With DFT-PBE, we obtain for ordered Mg$_{0.5}$Zn$_{0.5}$Te [R3m] a calculated band gap of 1.41 eV.

Calculations on ordered AlAs$_{0.2}$Sb$_{0.8}$ [Cm] with PBE0 yield a calculated band gap of 1.82 eV.

With DFT-HSE06, we obtain for ordered Sn$_{0.5}$Ge$_{0.25}$Si$_{0.25}$ [R3m] a calculated band gap of 0.55 eV.

With DFT-r2SCAN, we obtain for the (11$\bar{2}$0) face of wurtzite ZnSe (6.1 Å thin film) a calculated band gap of 2.81 eV. Measurements on bulk ZnSe (wurtzite, P63mc) find a band gap of 2.8 eV (0 K, direct).

Calculations on Ca1 F8 Mg3 [Pm$\bar{3}$m] with PBE0@PBE yield a calculated band gap of 9.05 eV.

With DFT-PBEsol, we obtain for a 2D sheet of Hg1 S2 Sb1 Se1 a calculated band gap of 1.03 eV.

With BLYP, we obtain for the (0 1 0) face of ordered Ge$_{0.5}$Si$_{0.5}$P [Cm] (6.9 Å thin film) a calculated band gap of 0.38 eV.

With DFT (LDA), we obtain for N2 Sn1 Zn1 [P$\bar{6}$m2] a calculated band gap of 0.00 eV.

Calculations on rock-salt PbSe [Fm-3m] with GW (G0W0 from PBE) yield a calculated band gap of 0.57 eV. In experiments on it, the band gap is 0.26 eV (halite, 298 K).

With DFT (LDA), we obtain for the (1 1 1) face of L12 Cu$_3$Pt (8.6 Å thin film) a calculated band gap of 0.00 eV. Measurements on bulk Cu3Pt (ordered L1_2, Pm-3m) find a band gap of 0 eV (metallic, no gap).

Calculations on a (010) thin film of Si1 Zr1 (t ≈ 8 Å, outermost Si atoms replaced with Sn) with HSE03 yield a calculated band gap of 0.00 eV.

Calculations on the (1 0 0) face of Bi1 Na1 S1 Se1 [Pmn2$_1$] (6.3 Å thin film) with PBE0@PBE yield a calculated band gap of 2.55 eV.

Calculations on HgZn3S4 [P3m1] with PBE+D3(BJ) yield a calculated band gap of 0.92 eV.

With PBE+D3(BJ), we obtain for Ga2SeS [C2/m] a calculated band gap of 1.19 eV.

Calculations on the (11$\bar{2}$0) face of CuPt-ordered In$_{0.5}$Ga$_{0.5}$As [R3m] (12.5 Å thin film) with PBEsol+D3 yield a calculated band gap of 0.82 eV. Experiment gives In0.5Ga0.5As (alloy) a band gap of 0.8 eV (polycrystal, 100 K, direct, n = 5e16 to 2.5e18 cm-3, photoconductivity).

Calculations on 2H-SiC with HSE06@PBE yield a calculated band gap of 3.20 eV. Measurements on SiC (P63mc) find a band gap of 3.33 eV (optical).

With AM05, we obtain for ordered InSe$_{0.5}$S$_{0.5}$ [P4/mmm] a calculated band gap of 0.00 eV.

With HSE06@PBE, we obtain for a 2D sheet of S1 Se1 Sn1 [P3m1] (2-layer) a calculated band gap of 1.42 eV. In the lab, S1 Se1 Sn1 (alloy, P-3m1) shows a band gap of 1.59 eV (nanostructure, diffuse reflectance).

Calculations on wurtzite Si$_{0.5}$Ge$_{0.5}$ with DFT-HSE06 yield a calculated band gap of 1.04 eV. Experimentally, Si0.5Ge0.5 (alloy, amorphous) has an optical gap of 1.45 eV (film, hydrogenated a-Si,Ge:H, about 50 at.% Ge, glow discharge, Tauc plot).

Calculations on ordered Al$_{0.2}$In$_{0.4}$Ga$_{0.4}$P$_{0.6}$As$_{0.4}$ [Cm] with DFT (LDA) yield a calculated band gap of 0.48 eV.

With DFT-PBEsol, we obtain for Al6 Co1 Ni2 [P$\bar{3}$1m] a calculated band gap of 0.00 eV.

Calculations on the (0 0 1) face of Li1 O2 Sc1 [P4$_1$2$_1$2] (4.9 Å thin film) with DFT-PBEsol yield a calculated band gap of 3.27 eV.

Calculations on Cd1 In1 O4 Sc1 [R3m] with DFT-PBE yield a calculated band gap of 1.22 eV.

With DFT-PBE, we obtain for t-HfO$_2$ a calculated band gap of 4.85 eV. In the lab, HfO2 (P21/c) shows a band gap of 5.9 eV.

Calculations on the (0 1 0) face of ordered Hf$_{0.8}$Zr$_{0.2}$N [Immm] (4.5 Å thin film) with optB88-vdW yield a calculated band gap of 0.00 eV.

With DFT-r2SCAN, we obtain for Au2 In2 Sb1 Sn1 [Amm2] a calculated band gap of 0.00 eV.

With DFT-PBEsol, we obtain for Co1 Ir3 Sb4 Ti4 [P$\bar{4}$3m] a calculated band gap of 0.88 eV.

With DFT-PBE, we obtain for the (10$\bar{1}$0) face of N3 Ta2 Zr1 [P$\bar{6}$2m] (18.3 Å thin film) a calculated band gap of 0.00 eV.

With DFT (LDA), we obtain for ordered In$_{0.5}$Ga$_{0.5}$S$_{0.5}$Se$_{0.5}$ [R3m] a calculated band gap of 0.50 eV.

With DFT-PBE, we obtain for MnRh2O4 [Fd-3m] (remark: not the ground state) a calculated band gap of 0.85 eV.

Calculations on the (0 1 0) face of Fe2 P1 Si1 [Pmc2$_1$] (11.8 Å thin film) with DFT-PBEsol (remark: doubtful) yield a calculated band gap of 0.00 eV.

Calculations on the (1 1 0) face of Mg2 O1 S1 [P4/mmm] (9.7 Å thin film) with PBE0@PBE yield a calculated band gap of 5.17 eV.